A15 Zr3Sn: calculated and measured properties

Band gap: calculated: AM05 0.00 eV; PBEsol 0.00 eV; LAK 0.00 eV; LDA (VWN) 0.00 eV; vdW-DF 0.00 eV; LDA 0.00 eV; optB88-vdW 0.00 eV; revPBE 0.00 eV; MS-B86bl 0.00 eV; PBE 0.00 eV; r²SCAN 0.00 eV; r2SCAN-L 0.00 eV; WC 0.00 eV; HSE06 0.00 eV | lab: 0 eV (A15, a metal, no gap)
Lattice constant a: calculated: PBEsol 5.57 Å; r²SCAN 5.635 Å | lab: 5.65 Å (A15, rapidly quenched); 5.634 Å (beta-W type, Guinier X-ray diffraction); 5.63 Å (diffraction)
Volume: calculated: PET-OMAD-S (machine-learned potential) 21.48 Å³/atom; LDA 21.15 Å³/atom; LAK 23.48 Å³/atom; r2SCAN-L 22.4 Å³/atom; PBEsol 21.55 Å³/atom; SevenNet-l3i5 (machine-learned potential) 22.55 Å³/atom; PET-OMat-S (machine-learned potential) 22.43 Å³/atom; HSE12 22.25 Å³/atom; r²SCAN 22.39 Å³/atom; MS-B86bl 22.23 Å³/atom; HSE06 22.25 Å³/atom; WC 21.59 Å³/atom; PBE 22.41 Å³/atom; SevenNet-0 (machine-learned potential) 22.55 Å³/atom | lab: 22.31 Å³/atom (diffraction)